Task: estimate the DFT (r2SCAN) result for YScSi (I4/mmm).
Answer: average volume per atom 23 Å^3/atom

Q: What does hybrid DFT (HSE06) give for TlBi7In3IrTa4O28 (P1)?
A: The average volume per atom is 14 Å^3/atom.

Task: estimate the DFT (r2SCAN) result for calciborite (calcium metaborate) (Pccn).
Answer: average volume per atom 10 Å^3/atom
In experiments on CaB2O4 (Pccn), the volume is 10.35 Å³/atom (diffraction).

Q: What does DFT-PBEsol give for ScRhZrRuTe2 (R3m)?
A: The average volume per atom is 20 Å^3/atom.

Task: estimate the DFT (r2SCAN) result for Bi6SeO12 (R-3).
Answer: average volume per atom 15 Å^3/atom

Q: What does DFT (r2SCAN) give for Mg3In36CrN40 (Pm) (spin-restricted)?
A: The average volume per atom is 15 Å^3/atom.

Task: estimate the DFT-PBEsol result for rock salt scandium mononitride.
Answer: average volume per atom 11 Å^3/atom
Experimentally, it has a volume of 10.94 Å³/atom (diffraction).

Task: estimate the DFT (r2SCAN) result for AlB31N32 (P-43m).
Answer: average volume per atom 6 Å^3/atom

Task: estimate the DFT (r2SCAN) result for Y2Ru3Ir (R-3m).
Answer: average volume per atom 18 Å^3/atom

Task: estimate the r²SCAN+U result for Ni6GeO8 (Fm-3m).
Answer: average volume per atom 10 Å^3/atom

Q: What does hybrid DFT (HSE06) give for Cd2HfO4 (Pbam)?
A: The average volume per atom is 13 Å^3/atom.

Task: estimate the DFT (r2SCAN) result for CoOs3Si6 (P-4c2).
Answer: average volume per atom 14 Å^3/atom

Q: What does DFT (r2SCAN) give for Mg2CdZn2S5 (C2)?
A: The average volume per atom is 22 Å^3/atom.

Q: What does r²SCAN+rVV10 give for Bi2SbTe3 (P-3m1)?
A: The average volume per atom is 34 Å^3/atom.

Q: What does DFT (r2SCAN) give for Pt2CuAl (P4/mmm)?
A: The average volume per atom is 14 Å^3/atom.

Task: estimate the DFT (r2SCAN) result for Mg3Be6Ga8Al2N16 (P-3m1).
Answer: average volume per atom 10 Å^3/atom

Q: What does HSEsol give for Ba2BiTaO6 (R-3)?
A: The average volume per atom is 15 Å^3/atom.

Q: What does DFT (r2SCAN) give for Co3IrPd4 (P4mm)?
A: The average volume per atom is 14 Å^3/atom.

Q: What does DFT (r2SCAN) give for KSi8As3 (P2_1/m)?
A: The average volume per atom is 24 Å^3/atom.

Q: What does r²SCAN+rVV10 give for Hf3GeN2 (P6_3/mmc)?
A: The average volume per atom is 14 Å^3/atom.

Q: What does DFT (r2SCAN) give for Ni9CuZn8TlTe2 (I-4m2)?
A: The average volume per atom is 14 Å^3/atom.

Task: estimate the DFT (r2SCAN) result for ErZnGa (P6_3mc).
Answer: average volume per atom 19 Å^3/atom

Q: What does hybrid DFT (HSE06) give for α′-hafnium molybdate?
A: The average volume per atom is 18 Å^3/atom.

Task: estimate the DFT-PBEsol result for Hf3Sn (P6_3/mmc).
Answer: average volume per atom 21 Å^3/atom